DFT results

crystal; symmetry; method; remark; result; measured
orthorhombic AgRhF₄ (silver rhodium fluoride); #65; HSE06 hybrid DFT; -; "computed minimum direct energy gap 2.77 eV; computed band gap in the presence of spin-orbit coupling 2.76 eV"; -
tetragonal Cl₄I₂Zn₃; #115; r2SCAN+rVV10; -; "computed minimum direct energy gap 2.27 eV; computed band gap in the presence of spin-orbit coupling 1.94 eV"; -
monoclinic C₆H₈N₂O₃S; #14; HSE06 hybrid DFT; -; "computed minimum direct energy gap 4.43 eV; computed band gap in the presence of spin-orbit coupling 4.41 eV"; -
monoclinic CuGeLiS₃; #11; r2SCAN+rVV10; -; computed minimum direct energy gap 0.33 eV; -
cubic HOY; #216; HSE06 hybrid DFT; -; "computed minimum direct energy gap 5.46 eV; computed band gap in the presence of spin-orbit coupling 4.97 eV"; HOY (fcc): optical gap = 3.6 eV (film, direct allowed transitions, approximate value)
triclinic C₁₈H₁₀Cl₂N₄O₄; #2; HSE06 hybrid DFT; -; "computed minimum direct energy gap 4.42 eV; computed band gap in the presence of spin-orbit coupling 4.00 eV"; -
LuNiO3; P21/c; HSE06 hybrid DFT; -; computed minimum direct energy gap 1.41 eV; -
trigonal Ba₃MgNbO₉Ta; #156; HSE06 hybrid DFT; -; "computed minimum direct energy gap 4.73 eV; computed band gap in the presence of spin-orbit coupling 4.49 eV; computed direct band gap with SOC 4.65 eV"; -
tetragonal Cs₃AuF₆ (cesium gold fluoride); #128; HSE06 hybrid DFT; -; "computed minimum direct energy gap 3.37 eV; computed band gap in the presence of spin-orbit coupling 3.39 eV; computed direct band gap with SOC 3.45 eV"; -
triclinic C₁₆H₁₂N₄O₂S; #2; HSE06 hybrid DFT; -; "computed minimum direct energy gap 1.25 eV; computed band gap in the presence of spin-orbit coupling 1.25 eV"; -
tetragonal Ba₂Cu₂LaNbO₈; #140; HSE06 hybrid DFT; -; computed minimum direct energy gap 3.09 eV; -
cubic BaEuInNbO₆; #216; HSE06 hybrid DFT; -; computed minimum direct energy gap 2.87 eV; -
tetragonal Ga₂HfLi₂Pt₂Ti; #115; HSE06 hybrid DFT; -; "computed minimum direct energy gap 2.01 eV; computed band gap in the presence of spin-orbit coupling 1.70 eV; computed direct band gap with SOC 1.92 eV"; -
Fe2As2O7·2H2O; P21/c; HSE06 hybrid DFT; -; computed minimum direct energy gap 2.50 eV; -
calcium-ferrite-type CaGa2O4; Pnma; GW (G0W0 from r2SCAN); -; "computed minimum direct energy gap 5.84 eV; quasiparticle residue at the top of the valence band 0.79; spectral weight of the quasiparticle peak at the CBM 0.84; computed band gap in the presence of spin-orbit coupling 5.70 eV; computed direct band gap with SOC 5.84 eV"; -
OsOF3; Cmcm; HSE06 hybrid DFT; -; computed minimum direct energy gap 2.54 eV; -
RbK3Te2; P-4m2; r2SCAN+rVV10; -; "computed minimum direct energy gap 2.45 eV; computed band gap in the presence of spin-orbit coupling 2.23 eV"; -
tetragonal AsMnO₆Sr₂; #87; HSE06 hybrid DFT; -; computed minimum direct energy gap 2.57 eV; -
FrTl5Cl6; C2/m; HSE06 hybrid DFT; -; "computed minimum direct energy gap 3.74 eV; computed band gap in the presence of spin-orbit coupling 3.43 eV; computed direct band gap with SOC 3.50 eV"; -
orthorhombic Mg₆Pb₂Ge (magnesium lead germanide); #71; HSE06 hybrid DFT; -; "computed minimum direct energy gap 0.39 eV; computed band gap in the presence of spin-orbit coupling 0.00 eV"; -
monoclinic AsBrMgS₂; #12; HSE06 hybrid DFT; -; "computed minimum direct energy gap 2.14 eV; computed band gap in the presence of spin-orbit coupling 2.12 eV"; -
trigonal ordered MoTe₀.₅Se₁.₅; #156; HSE06 hybrid DFT; -; "computed minimum direct energy gap 1.35 eV; computed band gap in the presence of spin-orbit coupling 1.05 eV; computed direct band gap with SOC 1.19 eV"; MoTe0.5Se1.5 (alloy, P63/mmc): optical gap = 1.42 eV (1 layer, photoluminescence peak)
trigonal Ag₆Br₅Cl; #156; HSE06 hybrid DFT; -; "computed minimum direct energy gap 2.39 eV; computed band gap in the presence of spin-orbit coupling 2.32 eV"; -
orthorhombic IPoSc; #59; HSE06 hybrid DFT; -; "computed minimum direct energy gap 1.06 eV; computed band gap in the presence of spin-orbit coupling 0.47 eV; computed direct band gap with SOC 0.54 eV"; -
trigonal Br₇Pu₃Te; #156; HSE06 hybrid DFT; -; computed minimum direct energy gap 2.70 eV; -
trigonal As₂FeK₂O₈; #147; HSE06 hybrid DFT; -; computed minimum direct energy gap 1.67 eV; -
orthoferrite FeO₃Sm; #62; HSE06 hybrid DFT; 4f levels left out; computed minimum direct energy gap 3.63 eV; optical gap = 2.06 eV
monoclinic (NH₄)₂Cu(PO₃F)₂·2H₂O; #12; HSE06 hybrid DFT; -; computed minimum direct energy gap 4.34 eV; -
hexagonal K₃As (potassium arsenide); #194; GW (G0W0 from r2SCAN); -; "computed minimum direct energy gap 1.03 eV; quasiparticle residue at the top of the valence band 0.67; spectral weight of the quasiparticle peak at the CBM 0.74; computed band gap in the presence of spin-orbit coupling 0.98 eV; computed direct band gap with SOC 0.98 eV"; -
monoclinic LiCeCl₅ (lithium cerium chloride); #15; r2SCAN+rVV10; -; computed minimum direct energy gap 1.69 eV; -
monoclinic Rb₃La₂YS₆ (rubidium lanthanum yttrium sulfide); #12; HSE06 hybrid DFT; -; "computed minimum direct energy gap 3.61 eV; computed band gap in the presence of spin-orbit coupling 3.36 eV"; -
Li2GeSiSe4; Pmn21; HSE06 hybrid DFT; -; "computed minimum direct energy gap 2.34 eV; computed band gap in the presence of spin-orbit coupling 1.97 eV"; -